DFT results

formula, space group, system, experiment, theory, result
CdMnPI, Cm, +2% biaxial strain in the (001) plane, -, DFT-LDA, D(E) averaged from about 0.4 eV below to about 0.4 eV above EF 0.381 states/eV per atom; largest local spin magnetic moment μ_spin 3.709 μ_B; E_strain 1.177 meV atom⁻¹; mean in-plane normal stress in the tension-positive convention 0.320 GPa
CaMg₂PBi, "P3m1, No. 156", -, -, DFT (PBEsol), hole effective mass (harmonic mean over directions) 0.203 m_e
HfO₂, "Pca2₁, No. 29", under uniaxial strain of +0.8% in the [010] direction, "HfO2 (orthorhombic ferroelectric, Pca21): static permittivity 30 (approximate value, polycrystalline film)", DFT (PBEsol), static k value 21.6
InSn, P63/mmc, -, -, DFT (PBEsol), atomic volume 28.0 Å³/atom
LaB₂, "I4/mmm, No. 139", fixed LaC₂ cell, -, DFT (PBEsol), lowest zone-center optical phonon frequency (negative if imaginary) 168.9 cm-1
ordered Ge₀.₃₇₅Si₀.₆₂₅, "Pm, No. 6", -, -, LAK, computed energy band gap 0.77 eV
Sc, "Fm3̄m, No. 225", -, "Sc (P63/mmc): shear modulus 29.1 GPa (CRC handbook value), Young's modulus 74.4 GPa (CRC handbook value)", WC, D(E) averaged from about 0.2 eV below to about 0.2 eV above EF 1.852 states/eV per atom; average band velocity magnitude at EF 2.682 10⁵ m/s; Hill-averaged shear modulus GH 24.49 GPa; Hill-averaged Young's modulus 63.86 GPa; elastic stiffness constant C11 73.65 GPa; elastic stiffness constant C12 44.49 GPa
AlAsO₄, "I4̄, No. 82", -, "AlAsO4 (trigonal, P3121): refractive index 1.596 (at 589.6 nm)", DFT (PBEsol), lowest zone-center optical phonon frequency (negative if imaginary) 135.3 cm-1; ε∞ (isotropic average) 2.439; isotropically averaged refractive index n(λ → ∞) 1.562; birefringence (ne − no) 0.010